{"compound": "titanium copper boride (Ti3CuB4)", "space_group": "Pmmm, orthorhombic", "method": "r2SCAN", "ρ(300 K) [micro-ohm cm]": 24.9}
{"compound": "MnFeIr2 intermetallic", "space_group": "I-4m2, tetragonal", "method": "PBEsol", "remark": "doubtful; without LO-TO splitting", "top zone-centre optical mode [cm^-1]": 227}
{"compound": "ZnAsP", "space_group": "I212121, orthorhombic", "method": "HISS+SOC", "calculated smallest direct gap [eV]": 2.559}
{"compound": "Zr3RuAl3Sn2 intermetallic", "space_group": "P-62m, hexagonal", "method": "LDA", "near-Fermi-level density of states (DOS, window half-width ≈ 0.2 eV) [states/eV per atom]": 0.622}
{"compound": "rubidium carbide (RbC)", "space_group": "P-62m, hexagonal", "system": "at the lattice parameters of CsC", "method": "r2SCAN", "lowest Γ-point phonon frequency excluding acoustic modes (imaginary reported as negative) [cm^-1]": 28.98, "average electronic part of the relative permittivity": 2.506, "polarization-averaged long-wavelength refractive index": 1.583, "birefringence n∥ − n⊥ relative to the optic axis": 0.082}
{"compound": "CuAu-type In0.5Ga0.5P", "method": "PBEsol+D3(BJ)", "remark": "doubtful: it includes the strain energy of another functional's geometry", "ΔH_mix relative to InP (F-43m) and GaP (F-43m) [meV/atom]": 17.44}
{"compound": "tungsten trioxide (WO3)", "space_group": "Pm-3m, cubic", "method": "r2SCAN", "lattice parameter along the a axis [Å]": 3.796, "volumetric mass density [g cm⁻³]": 7.036, "⟨dNN⟩ [Å]": 1.898, "average nearest-neighbor distance around O (CN = 2) [Å]": 1.898, "measured": "a = 3.772 Å (powder); WO3 (P21/c): density = 7.27 g/cm³ (X-ray density)"}
{"compound": "In4Al3Sb6As", "space_group": "R3m, rhombohedral", "method": "SCAN+rVV10", "E_form [eV atom⁻¹]": -0.16}